MACE-MPA-0 (machine-learned potential) gives monoclinic HfZr2C (space group C2/c, #15) an E_f of -0.42 eV atom⁻¹.

HSE gives ZnS (space group P3m1) (-1.5% biaxial strain in the (10-10) plane) a calculated direct band gap of 3.368 eV, a strain energy Es of 3.854 meV atom⁻¹ and an average in-plane normal stress (+ tensile, − compressive) of -2.077 GPa. As measured, unstrained ZnS (zinc blende, F-43m) has a band gap of 3.68 eV (direct, bulk).

rVV10 gives rhombohedral Mg2AsPS6 (space group R3, #146) a harmonic mean of the directional hole effective masses of 1.109 m₀, a G_Hill of 18.32 GPa, a modulus of elasticity (Hill average) of 45.97 GPa, an elastic tensor component C11 of 100.2 GPa and an elastic tensor component C12 of 26.64 GPa.

HSE predicts that CsCl-type KH (space group Pm-3m, #221) (biaxially strained by +1.2% in the (001) plane) has a volume per atom of 20.0 Å^3/atom. Experiment gives unstrained KH (Fm-3m) a volume of 23.15 Å³/atom (diffraction).